Calculated properties

indium tin oxide (In$_3$SnO$_6$) in Ia-3, cubic by r²SCAN, for the best-conducting or the mean polarisation => energy of the lowest-lying plasmon mode for the most conducting or the mean polarization 1.80 eV
BO$_3$W in C2/c, monoclinic by r²SCAN => cell volume per atom 8.6 Å^3/atom
AgMg$_2$PdSbSn in Pmm2, orthorhombic by r²SCAN+rVV10 => net magnetic moment μ 0.00 μB/atom
AsGeSi$_2$ in P-3m1, trigonal by HSE06 => computed bandgap energy 0.77 eV
CdCl$_2$ (cadmium chloride) in P-3m1, trigonal by HSE06+D3 => cell volume per atom 24.3 Å^3/atom; vs experiment: CdCl2 (R-3m): volume = 24.94 Å³/atom (diffraction)
silver mercury aluminum telluride (AgHg$_2$AlTe$_4$) in I-42m, tetragonal, temperature: 300, bands: hse06, carriers: holes, doping: 19 by r²SCAN's bands fitted to HSE06's (with spin-orbit coupling) => band-gap energy of the bands employed, from HSE06 with spin-orbit coupling (SOC) 0.74 eV
Mg2HfZr3N6 in P-1 by r²SCAN, for the best-conducting or the mean polarisation => energy of the lowest-lying plasmon mode for the most conducting or the mean polarization 2.11 eV
C40 niobium disilicide, (0001) surface by r²SCAN => vacuum work function 4.03 eV; vs experiment: NbSi2 (P6222): work function = 4.18 eV (298 K)
Al3Ti4Ta2NbO20 in Cm, gap: HSE06 by r²SCAN with the gap of HSE06, with independent particles => layer thickness d (OD = 3, λ = 193 nm) 89 nm, optical constant n of the film at a wavelength of 193 nm 2.18, imaginary refractive index k of the film at 193 nm 1.18
Cs2Sc(HPO3)2Cl in P-3m1 by G₀W₀@r²SCAN (with r²SCAN's spin-orbit coupling added) => computed smallest direct gap from G0W0 with spin-orbit coupling 8.34 eV, computed energy difference between the lowest direct and fundamental quasiparticle gaps (G₀W₀ including spin–orbit coupling) 0.00 eV
AgGaP$_4$SiSn in Pc, monoclinic by HSE06 => computed E$_g$^dir 1.31 eV, computed electronic band gap E$_g$ with SOC included 1.30 eV
sodium copper titanium oxide (Na$_2$CuTiO$_4$) in C2/m, monoclinic by r²SCAN+U => maximum local moment m$_{max}$ 0.68 Bohr magnetons, saturation magnetisation μ_0M_s 0.00 T, E(lowest non-FM order) − E(FM) -0.6 meV per magnetic atom